Formula  Symmetry  System  Method  Remark  Result  lab value
Hg8S3SeTe4  P3m1, No. 156  -  r2SCAN meta-GGA  -  density ρ 7.631 g/cm3; average nearest-neighbour interatomic distance 2.659 Å; a 4.441 Å; cell parameter along the c axis 29.18 Å; average Hg-site bond length (4 nearest neighbors) 2.729 Å  -
AuCuSc2O4  P-6m2, No. 187  4 GPa  PET-OMAD-S (machine-learned potential)  without LO-TO splitting  top zone-centre optical mode 743 1/cm  -
Rb5BrI4  I4/mmm, No. 139  -  r2SCAN meta-GGA  -  CBM effective mass 0.37 m₀  -
CsRbLa2O4  P-6m2, No. 187  -1.5% isotropic strain within the (0001) plane  r2SCAN meta-GGA  -  a 3.695 Å; cell parameter along the c axis 13.55 Å; density ρ 5.808 g/cm3; average nearest-neighbour interatomic distance 2.602 Å; smallest first-neighbour distance of rubidium 2.981 Å; longest Rb bond length in the first coordination shell 2.981 Å  -
Cd5MgSe3Te3  P3m1, No. 156  -  DFT (PBEsol)  doubtful: the gap is so narrow that the bands may be inverted  CBM effective mass 0.06 m₀  -
Ge3C  C2/m  -  optB86b-vdW  -  DOS within ~0.2 eV of E_F 0.060 states/eV per atom  -
MgTiO3  Cmcm, No. 63  -  TM  -  average volume per atom 10 Å³/atom  MgTiO3 (R-3): volume = 10.25 Å³/atom (diffraction)
In2NAs  R3m, No. 160  -  v2-sregTM  -  DOS within ~0.2 eV of E_F 0.170 states/eV per atom; ⟨v_F⟩ 3.623 10⁵ m/s  -